Simulation summary

Q: What does rMS-RPBEl give for CaMgCu₂P₂ (P3̄m1)?
A: The density of states within about 0.2 eV of the Fermi level is 0.070 states/eV per atom.

Task: estimate the r²SCAN+D3(BJ)-ATM result for a neutral vacancy on the La sublattice (site 1 of 3) in La₃InO₃ (C2/m) (28-atom supercell, elemental reference states).
Answer: formation energy 3.31 eV

Q: What does SOGGA give for a neutral Cd vacancy (site 4 of 4) in MgCd4Zn3S8 (Pm) (32-atom cell, from the pure elements) (remark: doubtful: it includes the strain energy of another functional's geometry)?
A: The formation energy is 4.11 eV.

Task: estimate the LDA result for the YSc₂Al₆ (101̄0) surface (P6/mmm) (20.1-Å-thick slab) (remark: doubtful: it includes the strain energy of another functional's geometry).
Answer: surface energy 1.48 J/m2

Q: What does r2SCAN give for ordered Hf₃Al₀.₅In₀.₅P (Amm2)?
A: The density of states within about 0.4 eV of the Fermi level is 0.597 states/eV per atom and the energy of mixing from Hf3AlP and Hf3InP in the Cmcm structure is -4.454 meV/atom.

Task: estimate the PBEsol result for the (010) surface of Hf2ZrIn3 (Cmmm) (6.6 Å film).
Answer: computed band gap 0.00 eV

Q: What does r2SCAN give for InGaAl10Sb2As10 (Fmm2)?
A: The volume is 24.3 Å³/atom.

Q: What does r2SCAN give for a neutral vacancy on the Cu sublattice (site 3 of 3) in Sr₂LaCu₉ (C2/m) (supercell of 36 atoms)?
A: The density of states within about 0.4 eV of the Fermi level is 0.511 states/eV per atom.

Task: estimate the SevenNet-0 (machine-learned potential) result for S on the F site in RbCl₂F (Cm) (1/9 substitution).
Answer: substitution energy 2.13 eV

Task: estimate the vdW-DF3-opt1 result for a neutral vacancy on the Sc sublattice in ScPdIn₅ (P4/mmm) (supercell of 28 atoms).
Answer: density of states within about 0.4 eV of the Fermi level 0.378 states/eV per atom

Q: What does HISS give for Re substituting for Ta in TaMoN (P4/nmm) (1 in 8)?
A: The density of states within about 0.4 eV of the Fermi level is 0.246 states/eV per atom.

Task: estimate the HSE06 result for Rh on the Sb site (site 1 of 2) in hexagonal GST-147 (P3̄m1) (1/12 substitution).
Answer: computed widest gap near the Fermi level 0.500 eV and computed gap between filled and empty levels 0.500 eV
As measured, GeSb4Te7 (amorphous) has an optical gap of 0.5 eV (film, optical transmission).

Q: What does r2SCAN give for substitutional Bi in Cu (copper) (1/27 substitution) (remark: doubtful)?
A: The substitution energy is 1.96 eV.

Q: What does PBEsol give for the Co₂CuAl₂ (110) surface (I4/mmm) (6.0-Å-thick slab)?
A: The density of states within about 0.2 eV of the Fermi level is 0.869 states/eV per atom, the spin polarisation near the Fermi level is -45.32 % and the largest spin moment on one atom is 1.245 μB.

Q: What does r2SCAN give for β-manganese dioxide?
A: The lattice constant a is 4.384 Å and the lattice constant c is 2.861 Å.
When it is measured, a = 4.388, c = 2.865 Å (pyrolusite, 298 K, X-ray diffraction).

Q: What does r2SCAN give for SrCu2Se2 (P-3m1)?
A: The volume is 21.0 Å³/atom.

Q: What does rev-vdW-DF2 give for a free-standing 2D crystal of PtNb₂Se₆ (C2/m) (number of layers: 2)?
A: The work function is 5.27 eV.

Task: estimate the r2SCAN result for Bi on the Cd site (site 3 of 3) in MgCd₅Te₆ (P2) (1/10 substitution) (remark: doubtful).
Answer: net spin moment of the cell 0.250 μB and largest spin moment on one atom 0.080 μB

Task: estimate the mBEEF result for Pb on the Bi site (site 2 of 2) in La₄Bi₃Te (I4/mmm) (16.7% Pb doping).
Answer: density of states within about 0.4 eV of the Fermi level 0.286 states/eV per atom

Q: What does HSE06 give for Sr on the Rb site in Rb₂HgSnTe₄ (I4̄2m) (1/8 substitution)?
A: The computed widest gap near the Fermi level is 1.079 eV and the computed gap between filled and empty levels is 0.000 eV.

Task: estimate the r²SCAN+rVV10 result for the (001) surface of PdNi2P (Cmcm) (9.7 Å film).
Answer: work function 4.27 eV

Task: estimate the HISS result for the (001) surface plane of MnSi₂ (manganese disilicide) (I4/mmm) (11.0-Å-thick slab).
Answer: computed band gap 0.00 eV

Q: What does vdW-DF2 give for a neutral vacancy on the Al sublattice (4-fold site) in ZnAl₅S₈ (I4̄m2) (supercell of 28 atoms)?
A: The density of states within about 0.4 eV of the Fermi level is 0.212 states/eV per atom.

Q: What does HSE06 give for Sc substituting for Hf in HfSi2 (C2/c) (1 in 10)?
A: The density of states within about 0.4 eV of the Fermi level is 0.179 states/eV per atom.

Task: estimate the LDA result for the (010) surface of orthorhombic NiGe (Pnma) (3.4 Å film).
Answer: density of states within about 0.4 eV of the Fermi level 0.713 states/eV per atom

Q: What does HSE06 give for the SrFe₂NAs (100) surface (Cmcm) (5.8-Å-thick slab) (remark: doubtful: it includes the strain energy of another functional's geometry)?
A: The surface energy is -0.04 J/m2.

Task: estimate the PBEsol result for Sr on the Ca site in Ca₂PtNi₃ (R3̄m) (1/8 substitution).
Answer: substitution energy 0.60 eV

Task: estimate the PET-MAD-S 1.6 (machine-learned potential) result for CaAuGa (C2/m).
Answer: volume 21.5 Å³/atom
In experiments on CaAuGa (Pnma), the volume is 21.31 Å³/atom (diffraction).

Q: What does LDA give for the InGaNSb (100) surface (Pmn2₁) (9.6-Å-thick slab) (remark: doubtful: it includes the strain energy of another functional's geometry)?
A: The surface energy is 0.43 J/m2.

Q: What does PBEsol give for the Ta₄Rh₅In (101) surface (P4/mmm) (8.5-Å-thick slab)?
A: The work function is 4.24 eV.

Q: What does MACE-MPA-0 (machine-learned potential) give for neutral Ta on the Mo site in Ta₂MoSi₂C₅ (P3m1) (40-atom supercell, elemental reference states)?
A: The formation energy is -0.92 eV.

Q: What does HSEsol give for the LaPTe (010) surface (Pnma) (6.0-Å-thick slab)?
A: The work function is 4.28 eV.